Formula & Symmetry & Case & Method & Volume per atom [A^3/atom] & experiment \\
\hline
rhombohedral ordered Ge0.25Si0.75 & R3m & - & GFN1-xTB (tight binding) & 22.5 & - \\
CaF2 & Fm-3m & +2% uniaxial strain along [001] & revPBE+D3(BJ) & 14.2 & unstrained CaF2 (Fm-3m): volume = 13.50 Å³/atom (100 K, diffraction) \\
trigonal CdHgZn2S4 & P3m1 & - & MACE-MPA-0 (machine-learned potential) & 23.3 & - \\
monoclinic V4PbO8 & C2/m & - & PBE+U & 14.6 & - \\
tetragonal ordered HgS0.5Te0.5 & P4/nmm & P = 3 GPa & PET-MAD-S 1.6 (machine-learned potential) & 24.1 & - \\
cubic LaFeO3 & Pm-3m & at 2 GPa & PBEsol & 11.0 & LaFeO3 (Pnma) at ambient pressure: volume = 12.10 Å³/atom (50 K, diffraction) \\
tetragonal Pb3Sn2ZnS6 & P4mm & P = 0.5 GPa & PBEsol & 23.6 & - \\
WGeO4 & Pnna & -1% biaxial strain in the (010) plane & r2SCAN & 13.0 & - \\
orthorhombic BiOBr & Pnma & - & r2SCAN+D3(BJ) & 21.8 & BiOBr (P4/nmm): volume = 20.64 Å³/atom (diffraction) \\
PbAl2HfO6 & P4/mmm & at 6 GPa & RPBE & 10.3 & - \\
monoclinic ZrTi2Mo2N5 & C2/m & biaxial ε_∥ = -2%, (001) plane & PET-OMat-S (machine-learned potential) & 10.1 & - \\
tetragonal Y2Sc5GaN8 & P4/mmm & - & PET-OMat-S (machine-learned potential) & 12.2 & - \\
orthorhombic Ag5AuSn2 & Pmm2 & - & PET-OMat-S (machine-learned potential) & 19.4 & - \\
monoclinic W2MoGeSi5 & Cm & biaxial ε_∥ = +0.75%, (001) plane & PBE & 14.1 & - \\
hexagonal-diamond Ge & P63/mmc & biaxial ε_∥ = +0.75%, (0001) plane & r2SCAN & 23.2 & unstrained Ge (Fd-3m): volume = 22.63 Å³/atom (298 K, diffraction) \\
rhombohedral Sn2C3 & R3m & - & r2SCAN+rVV10 & 14.1 & - \\